CrCoGe (P63/mmc): theory against experiment

### Volume
| source | value | notes |
|---|---|---|
| LDA | 11.4 Å³/atom | calculated |
| HSE06 | 13.12 Å³/atom | calculated |
| PBEsol | 11.81 Å³/atom | calculated |
| PET-OMat-S (machine-learned potential) | 12.17 Å³/atom | calculated |
| r²SCAN | 12.48 Å³/atom | calculated |
| PBE | 12.52 Å³/atom | calculated |
| SevenNet-l3i5 (machine-learned potential) | 12.39 Å³/atom | calculated |
| expt. | 12.43 Å³/atom | 300 K, diffraction |

### Lattice constant c
| source | value | notes |
|---|---|---|
| PBEsol | 4.999 Å | calculated |
| r²SCAN | 5.301 Å | calculated |
| expt. | 5.145 Å | 300 K, diffraction |

### Lattice constant a
| source | value | notes |
|---|---|---|
| PBEsol | 4.046 Å | calculated |
| r²SCAN | 4.05 Å | calculated |
| expt. | 4.092 Å | 300 K, diffraction |